{"compound": "half-Heusler VNiAs", "method": "PBEsol", "remark": "without LO-TO splitting", "maximum zone-center phonon frequency (no LO-TO splitting) [cm⁻¹]": 253}
{"compound": "w-BN", "expt.": "BN (hexagonal (layered), P63/mmc): smallest direct gap 6.42 eV (film, 300 K, photocurrent excitation spectroscopy)", "method": "rSCAN", "theoretical minimum direct band gap [eV]": 8.986}
{"compound": "hexagonal WSi2", "space_group": "P6222", "expt.": "WSi2 (I4/mmm): shear modulus 204 GPa, Young's modulus 467.9 GPa", "method": "LDA", "VRH shear modulus G [GPa]": 162.0, "isotropic Young's modulus in the Voigt–Reuss–Hill (VRH) scheme [GPa]": 398.4, "C11 [GPa]": 470.5, "C12 [GPa]": 93.65, "C13 [GPa]": 157.5, "C33 [GPa]": 455.5}
{"compound": "ZrGeSi", "space_group": "F222", "method": "PBEsol", "volume [A^3/atom]": 16.9}
{"compound": "Pt", "expt.": "volume 15.08 Å³/atom (diffraction)", "method": "PBE", "volume [A^3/atom]": 15.6}
{"compound": "Mn2Fe2PdNi11", "space_group": "Amm2", "system": "biaxially strained by -1% in the (100) plane", "method": "SevenNet-l3i5 (machine-learned potential)", "volume [A^3/atom]": 11.4}
{"compound": "KScSn2O6", "space_group": "Amm2", "system": "in the KScTi2O6 lattice", "method": "HSE03", "theoretical band gap Eg [eV]": 4.27}
{"compound": "GeSi3C3Sn", "space_group": "Pm", "method": "PBE", "volume [A^3/atom]": 15.7}
{"compound": "YGaN2", "space_group": "R-3m", "method": "optB88-vdW", "volume [A^3/atom]": 12.3}
{"compound": "InSb3S6", "space_group": "R3m", "method": "r2SCAN", "theoretical band gap Eg [eV]": 0.58}
{"compound": "VW4Si10", "space_group": "I4/mmm", "system": "-1% biaxial strain in the (100) plane", "method": "PBE", "volume [A^3/atom]": 13.3}
{"compound": "MgCdGeSiO6", "space_group": "R3", "system": "+3% biaxial strain in the (0001) plane, other dimensions held", "method": "r2SCAN", "average distance from each atom to its closest neighbor [Å]": 1.907, "minimum first-shell distance around Mg [Å]": 2.091, "longest Mg bond length in the first coordination shell [Å]": 2.272}